FeCl2 [C2/m] by rVV10 (remark: not the ground state) => net spin moment 0.00 Bohr magnetons per atom; vs measured: FeCl2 (R-3m): saturation moment per atom 1.467 μB (single crystal, in a saturating field, 4.2 K, saturation magnetisation above the metamagnetic transition)